DFT results

Compound & Symmetry & Case & Theory & Result & measured \\
\hline
VWSiO$_{5}$ & C2/c & - & HSE06 & calculated minimum direct energy gap 1.30 eV; D$_{calc}$ 5.97 g cm⁻³; decomposition energy (negative if stable) 165 meV/atom & - \\
CaB2TeO6 & P21/c & - & r2SCAN & mean atomic volume 12.3 Å³ per atom & - \\
B$_{4}$CN$_{4}$ & R-3c & - & HSE06 & calculated VBM–CBM gap 4.12 eV & - \\
BiIrO$_{3}$ & Fd-3m & - & r²SCAN+rVV10 & formation energy from the elements -1.02 eV/atom & - \\
CsRbKAuPb$_{3}$Sn & Pc & - & G₀W₀@r²SCAN (with r²SCAN's spin-orbit coupling added) & calculated smallest direct gap from G0W0 with spin-orbit coupling 1.11 eV; calculated ΔE$_{g}$ (direct minus fundamental, SOC-corrected G0W0) 0.06 eV & - \\
ScAlSiO$_{5}$ & P-1 & - & r2SCAN & D$_{calc}$ 3.29 g cm⁻³; decomposition energy (negative if stable) 53 meV/atom; cohesive energy 6.66 eV/atom & - \\
Sr$_{5}$C$_{2}$Te & Cm & - & r2SCAN & magnetization M 0.00 Bohr magnetons per atom & - \\
Mn$_{6}$Pd$_{7}$Al$_{5}$ & P-62m & - & r2SCAN & mean atomic volume 14.9 Å³ per atom & - \\
Pt2CuGa & I4/mmm & - & HSE06 & bulk modulus calculated with the HSE06 hybrid functional 207 GPa; shear modulus (HSE06) 67 GPa; E (HSE06) 180 GPa & - \\
FeMoF6 & C2/m & (100) surface & r²SCAN+U & surface energy per unit area 0.44 J m-2 & - \\
LiBO$_{2}$ & P4$_{1}$2$_{1}$2 & - & r2SCAN & mean atomic volume 7.2 Å³ per atom & LiBO2 (P21/c): volume = 9.26 Å³/atom (diffraction) \\
perovskite CaHfS$_{3}$ & - & - & r²SCANh & mean atomic volume 21.8 Å³ per atom & - \\
Ta2MoC2 & P4/mmm & - & r2SCAN & D$_{calc}$ 13.19 g cm⁻³; decomposition energy (negative if stable) -18 meV/atom; cohesive energy 7.93 eV/atom; density of states at the Fermi level 0.36 per eV per atom & - \\
Li$_{2}$Fe$_{2}$Os$_{2}$O$_{9}$ & P-3c1 & - & r2SCAN & mean atomic volume 10.1 Å³ per atom & - \\
Ti$_{3}$Tc$_{2}$O$_{10}$ & I4$_{1}$md & - & r²SCAN+U & max. atomic moment 1.64 Bohr magnetons; net magnetization 0.00 T & - \\
cubic Nb$_{3}$Sn & - & - & r2SCAN & D$_{calc}$ 8.84 g cm⁻³; decomposition energy (negative if stable) -69 meV/atom; cohesive energy 5.87 eV/atom; density of states at the Fermi level 1.38 per eV per atom & density = 8.95 g/cm³ (Cr3Si type) \\
Ga$_{3}$O$_{4}$ & R-3m & - & r2SCAN & mean atomic volume 11.9 Å³ per atom & - \\
LaBiO$_{4}$ & C2/c & - & r2SCAN & mean atomic volume 14.9 Å³ per atom & - \\
K$_{2}$HgSn & Cmcm & - & r²SCAN+rVV10 & magnetization M 0.00 Bohr magnetons per atom & - \\
Fe$_{12}$V$_{5}$O$_{26}$(PO$_{4}$) & C2 & - & r²SCAN+U & decomposition energy (negative if stable) 47 meV/atom & - \\
Mn$_{3}$Ni$_{24}$Ge$_{5}$ & Pm-3m & - & r2SCAN & modulus of rigidity 93 GPa; E-modulus 242 GPa & - \\
Mn$_{5}$Os$_{2}$Ga & P-4m2 & - & r2SCAN & mean atomic volume 13.8 Å³ per atom & - \\
NiAu$_{2}$As$_{2}$ & P2$_{1}$/c & - & r²SCAN+rVV10 & mean atomic volume 17.1 Å³ per atom & - \\
Be$_{4}$Al$_{4}$C$_{5}$ & P-3m1 & - & HSE06 & calculated minimum direct energy gap 2.74 eV & - \\
Cu$_{3}$AlO$_{6}$ & P-1 & - & r2SCAN & mean atomic volume 11.2 Å³ per atom & - \\
Li$_{3}$Ni$_{2}$As$_{2}$Cl & I4/mmm & - & r2SCAN & D$_{calc}$ 4.28 g cm⁻³; decomposition energy (negative if stable) 68 meV/atom; cohesive energy 3.51 eV/atom; density of states at the Fermi level 0.57 per eV per atom & - \\
AgAt & Fm-3m & - & r²SCAN+rVV10 & D$_{calc}$ 8.77 g cm⁻³; decomposition energy (negative if stable) 33 meV/atom & - \\
Y$_{4}$Mn$_{3}$Al$_{5}$ & P-6m2 & (10-12) facet & r2SCAN & surface energy per unit area 1.34 J m-2 & - \\
FeO & C2/c & - & r²SCAN+U & max. atomic moment 3.39 Bohr magnetons; net magnetization 0.00 T; E(lowest non-FM order) − E(FM) -54 meV per magnetic atom & FeO (Fm-3m): ordered moment = 4.03 μB (for Fe, for the composition Fe₀.₉₉O, at 8 K, by neutron diffraction, on a powder) \\
CuGaO & P-3 & - & r2SCAN & formation energy from the elements -1.13 eV/atom & - \\
YScTiO$_{5}$ & Pbam & - & r2SCAN & magnetization M 0.00 Bohr magnetons per atom & - \\
MgSc$_{6}$VN$_{8}$ & Fm-3m & - & r2SCAN & modulus of rigidity 166 GPa; E-modulus 394 GPa & - \\